GFN1-xTB (tight binding) run on hcp Pd (space group P63/mmc) finished: volume = 16 Å³ per atom [expt.: Pd (Fm-3m): volume = 14.75 Å³/atom (diffraction)]